{"formula": "S4 Sn1 Zn3", "sg": "P4/mmm, #123", "xc": "LDA", "DOS near EF (about ±0.2 eV) [states/eV per atom]": 0.160}
{"formula": "Cd2 Sb2 Yb1", "sg": "P-3m1, #164", "xc": "r²SCAN", "remark": "doubtful", "E_f [eV per atom]": -0.6}
{"formula": "Bi2 Ge1 Te4", "sg": "R-3m, #166", "case": "[1-100] axis strained by -3.6%, remaining dimensions unchanged", "xc": "GFN1-xTB (tight binding)", "remark": "without LO-TO splitting", "highest optical phonon frequency at Γ [cm⁻¹]": 184, "measured": "unstrained Bi2 Ge1 Te4 (R-3m): highest zone-centre phonon 159.8 cm⁻¹ (single crystal, 4 K, Raman scattering)"}
{"formula": "B3 In2 N5", "sg": "I-4m2, #119", "case": "under 2 GPa", "xc": "AM05", "remark": "doubtful", "mean electronic dielectric constant ε∞": 8.283, "direction-averaged n(0)": 2.878}
{"formula": "SrMgCu2Ga2", "sg": "P-3m1", "xc": "HSE06", "remark": "without LO-TO splitting", "highest optical phonon frequency at Γ [cm⁻¹]": 252}
{"formula": "F1 N1 Pb1 Sn1 Sr6", "sg": "F-43m, #216", "xc": "HSE06", "theoretical electronic band gap [eV]": 0.3}
{"formula": "Al3 As2 In1 Sb2", "sg": "R3m, #160", "case": "ε_biax = +3% in the (0001) plane", "xc": "LDA", "E_strained − E_unstrained [meV per atom]": 18.39, "average in-plane stress (σxx + σyy)/2 (tensile > 0) [GPa]": 3.521}
{"formula": "Ni2 Pd1 Pt3 Sb6", "sg": "R-3, #148", "xc": "r²SCAN", "DOS near EF (about ±0.4 eV) [states/eV per atom]": 0.498, "highest zone-center phonon frequency of the computed cell [cm⁻¹]": 218.4, "ΔE_mix vs. P-3m1 NiPtSb2 and P-3m1 PdPtSb2 [meV per atom]": 11.57}
{"formula": "Cd1 Li1 Nb1 Pt1", "sg": "F-43m, #216", "xc": "PET-OMat-S (machine-learned potential)", "remark": "without LO-TO splitting", "highest optical phonon frequency at Γ [cm⁻¹]": 371}
{"formula": "Hg1 P1 Sb1", "sg": "R3m, #160", "xc": "PBEsol", "remark": "doubtful", "nearest-neighbor distance averaged over all atoms [Å]": 2.771, "cell length c [Å]": 18.33}
{"formula": "K2SnCd2Te4", "sg": "C2/m", "xc": "PBEsol", "G_VRH [GPa]": 11.06, "aggregate Young's modulus Y (VRH) [GPa]": 28.25, "Poisson's ratio νH in the Hill approximation": 0.277, "polycrystalline longitudinal sound velocity [km/s]": 2.654, "speed of sound (shear waves, polycrystal) [km/s]": 1.473}
{"formula": "HfZr3Pd2", "sg": "P4mm", "xc": "SevenNet-0 (machine-learned potential)", "wavenumber of the lowest-lying optical phonon at the Brillouin zone centre (negative if imaginary) [cm⁻¹]": 49.58}